Computed values

LDA run on BaAlGeH (P3m1), -2.25% uniaxial strain along [0001] finished: theoretical smallest direct gap = 1.210 eV
r2SCAN run on wurtzite ZnSe, under an applied pressure of 2 GPa finished: theoretical smallest direct gap = 2.042 eV; vs experiment: ZnSe (P63mc): band gap = 2.87 eV (at 15 K, by transmission spectroscopy, on a single crystal)
LAK run on CdAs2O6 (P-31m) finished: theoretical smallest direct gap = 3.424 eV
PBE0@PBE run on fluorite MgF2 (Fm-3m), -1% uniaxial strain along [110] finished: theoretical smallest direct gap = 9.781 eV; vs experiment: unstrained MgF2 (P42/mnm): band gap = 12.4 eV (reflectance)
PBE run on ScBiAl2O6 (R3) finished: theoretical smallest direct gap = 3.073 eV
HSEsol run on Sr2HfSnO6 (P4/mmm) finished: theoretical smallest direct gap = 5.679 eV
HSE06 run on La2ScAlO6 (I4/m), (001) biaxial strain, ε_∥ = +3%, ε_⊥ = 0 finished: theoretical smallest direct gap = 5.108 eV
HSE06 run on Sr2TiSnO6 (I4/m), +2% strain applied along the [001] axis finished: theoretical smallest direct gap = 4.325 eV
revTPSS run on TiSiO4 (P2), +1.2% equibiaxial strain in (001) finished: theoretical smallest direct gap = 3.933 eV
PBE run on Zn4Sn2SiGeO12 (R3), at 2.5 GPa finished: theoretical smallest direct gap = 1.603 eV
GLLB-SC run on wurtzite-derived MgGeN2, +1% strain applied along the [010] axis finished: theoretical smallest direct gap = 4.651 eV; vs experiment: MgGeN2 (Pna21): band gap = 4.28 eV (film, optical transmittance)
HSE06@PBE run on WMo3S4Te4 (Pm), +1.5% equibiaxial strain in (001) finished: theoretical smallest direct gap = 1.616 eV
GLLB-SC run on HfZrCl8 (P2) finished: theoretical smallest direct gap = 6.084 eV
HSE06@PBE run on Ga3AlO6 (R3), +1.5% strain applied along the [0001] axis finished: theoretical smallest direct gap = 5.105 eV; vs experiment: Al0.5Ga1.5O3 (alloy, monoclinic beta, C2/m): band gap = 5.15 eV (film, XPS energy loss onset)
r2SCAN run on Zr2N2ClBr (Pmm2), at the lattice parameters of Ti2N2ClBr finished: theoretical smallest direct gap = 2.707 eV
HSE06@PBE run on Li2SrMgP2O8 (P-3) finished: theoretical smallest direct gap = 7.558 eV
WC run on cubic CsPbBr3 finished: theoretical smallest direct gap = 1.447 eV
B3LYP run on LaScO3 (P3m1) finished: theoretical smallest direct gap = 5.743 eV; vs experiment: LaScO3 (Pnma): band gap = 6.0 eV (onset of optical conductivity)
SCAN run on Al3GaP4 (P-43m), +1.5% strain applied along the [001] axis finished: theoretical smallest direct gap = 1.870 eV
HSE06 run on Sn2CO6 (C222) finished: theoretical smallest direct gap = 3.346 eV
GW (G0W0@PBE) run on ZrTiO4 (Pmma), -4.5% equibiaxial strain in (001) finished: theoretical smallest direct gap = 4.334 eV; vs experiment: unstrained ZrTiO4 (alloy, Pbcn): band gap = 3.65 eV (diffuse reflectance at room temperature)
HSE06 run on 6H-ZnS (P63mc), started as P63mc (form 2) finished: theoretical smallest direct gap = 3.424 eV; vs experiment: band gap = 3.84 eV (6H)
PBEsol run on GaSe, 2D sheet finished: theoretical smallest direct gap = 2.216 eV
HSE06@PBE run on HgMg3S2Se2 (P3m1) finished: theoretical smallest direct gap = 2.106 eV
HSE06@PBE run on BeCd3Zn2S6 (P3m1) finished: theoretical smallest direct gap = 2.483 eV
GW (G0W0@PBE) run on KBr (Pm-3m), under an applied pressure of 4 GPa finished: theoretical smallest direct gap = 7.426 eV; vs experiment: KBr (Fm-3m) at ambient pressure: band gap = 7.4 eV
HSE06@PBE run on InGaO3 (R-3) finished: theoretical smallest direct gap = 3.171 eV; vs experiment: InGaO3 (β-Ga2O3 type, C2/m): band gap = 3.3 eV (approximate)
HSE06@PBE run on Pb2HfSnO6 (Pmm2), +1.2% equibiaxial strain in (001) finished: theoretical smallest direct gap = 3.672 eV
r2SCAN run on ZnSnO3 (R32) finished: theoretical smallest direct gap = 1.834 eV; vs experiment: ZnSnO3 (R-3): optical gap = 3.7 eV (at an unstated temperature, by optical absorption)
HSE06 run on Sc2InN3 (P-3m1), +2% uniaxial strain along [0001] finished: theoretical smallest direct gap = 3.231 eV
PBE0 run on GaAl3N4 (P3m1), ε = +1.6% along [0001], all other strain components zero finished: theoretical smallest direct gap = 5.396 eV; vs experiment: Al0.75Ga0.25N (alloy, wurtzite, P63mc): band gap = 5.25 eV (film, 300 K, deep-UV photoluminescence)
HSE06@PBE run on CsKCl2 (R-3m), at 6 GPa finished: theoretical smallest direct gap = 6.614 eV